DFT results

orthorhombic PdCuSn$_8$ [C222] was studied in DFT (PBE), where its volume per atom equals 25 Å³ per atom.

Within r2SCAN+rVV10, AlB3As4 [P-6m2] is found to have a volume per atom of 21 Å³ per atom.

Heusler MnRh2Sn [Fm-3m] was studied in DFT (PBE), where its volume per atom equals 16 Å³ per atom. As measured, it has a volume of 15.27 Å³/atom (diffraction).

MnRh2O4 [Fd-3m] (+2.4% biaxial strain in the (001) plane) was studied in PW91, where its largest atomic spin magnetic moment equals 4.338 Bohr magnetons.